Calculated properties

[r2SCAN] Zr₃SnO₈ [P2, monoclinic]: atomic volume = 12.3 Å^3/atom
[r2SCAN] Pb₂HfSnO₆ [R3, rhombohedral]: atomic volume = 13.9 Å^3/atom
[r2SCAN] Li₂RuONCl₅ [Pmn2₁, orthorhombic]: atomic volume = 19.4 Å^3/atom
[r2SCAN] PbCl2-type ThO₂: atomic volume = 13.7 Å^3/atom; vs observed: ThO2 (Fm-3m): volume 14.63 Å³/atom (diffraction)
[r2SCAN] BaZnF₄ [I4₁/a, tetragonal]: atomic volume = 16.6 Å^3/atom; vs observed: BaZnF4 (Cmc21): volume 14.79 Å³/atom (50 K, diffraction)
[r2SCAN] PdHgCd₂ [Fm3̄m, cubic]: atomic volume = 18.9 Å^3/atom
[r²SCAN+rVV10] RbGaAl₂Te₅ [Cm, monoclinic]: atomic volume = 34.1 Å^3/atom
[r²SCAN+rVV10] CuCl [I4/m]: atomic volume = 22.0 Å^3/atom; vs observed: CuCl (P63mc): volume 21.25 Å³/atom (diffraction)
[r²SCAN+rVV10] CaCl2 [P42/mnm]: atomic volume = 28.0 Å^3/atom; vs observed: CaCl2 (Pnnm): volume 28.09 Å³/atom (diffraction)
[r2SCAN] YAlO₃ [Pnma, orthorhombic]: atomic volume = 10.2 Å^3/atom; vs observed: YAlO3 (P63/mmc): volume 12.34 Å³/atom (diffraction)
[PBEsol] NaSrPt [Pnma]: atomic volume = 25.1 Å^3/atom
[r2SCAN] Lu₂PtN₂ [I4/mmm, tetragonal]: atomic volume = 14.0 Å^3/atom
[r²SCAN+rVV10] Rb₄Ga₄SiBr₁₂ [P1, triclinic]: atomic volume = 34.8 Å^3/atom
[PBEsol] Sc2HgC [R-3m]: atomic volume = 17.5 Å^3/atom
[PBEsol] Pt₂CuZn [P4/mmm, tetragonal]: atomic volume = 13.6 Å^3/atom
[r2SCAN] LaPtC [P4/mmm, tetragonal]: atomic volume = 19.6 Å^3/atom
[r²SCAN+rVV10] Pa₃Ir₃Sb₄ [I4̄3d, cubic]: atomic volume = 22.2 Å^3/atom
[r2SCAN] K₂Si₂O₅ [R32, rhombohedral]: atomic volume = 16.5 Å^3/atom; vs observed: K2Si2O5 (Cc): volume 15.15 Å³/atom (150 K, diffraction)
[r2SCAN] RbSb₂F₁₁ [P1̄, triclinic]: atomic volume = 15.4 Å^3/atom
[r²SCAN+rVV10] PbCN2 [P21/m]: atomic volume = 16.2 Å^3/atom; vs observed: PbCN2 (Pna21): volume 15.75 Å³/atom (diffraction)
[r²SCAN+rVV10] NaCl-type HoBi: atomic volume = 30.5 Å^3/atom; vs observed: volume 30.20 Å³/atom (diffraction)
[r²SCAN+U] Li2NiCrO4 [Cmmm]: atomic volume = 8.2 Å^3/atom
[r2SCAN] TlCrSe2 [R3m]: atomic volume = 23.6 Å^3/atom
[r²SCAN+rVV10] ordered LiBr₀.₇₅Cl₀.₂₅ [I4̄2m, tetragonal]: atomic volume = 23.3 Å^3/atom
[r²SCAN+rVV10] BaSi₆ [Cmcm, orthorhombic]: atomic volume = 19.9 Å^3/atom; vs observed: volume 19.84 Å³/atom (293 K, diffraction)
[r²SCAN+rVV10] NaSeH [R3m]: atomic volume = 18.8 Å^3/atom
[r2SCAN] Rb₂PbF₆ [P31c, trigonal]: atomic volume = 18.2 Å^3/atom
[r²SCAN+rVV10] Hf4TiN5 [R-3m]: atomic volume = 11.1 Å^3/atom
[r2SCAN] Zr₃Mo₃GeP₂ [P6̄2m, hexagonal]: atomic volume = 16.5 Å^3/atom
[r2SCAN] Hf₂CuAl₅ [P4/mmm, tetragonal]: atomic volume = 16.2 Å^3/atom
[r²SCAN+rVV10] RaSrBi [I4/mmm, tetragonal]: atomic volume = 44.1 Å^3/atom
[r²SCAN+rVV10] spinel-like LiCoO₂: atomic volume = 7.8 Å^3/atom; vs observed: LiCoO2 (R-3m): volume 8.04 Å³/atom (298 K, diffraction)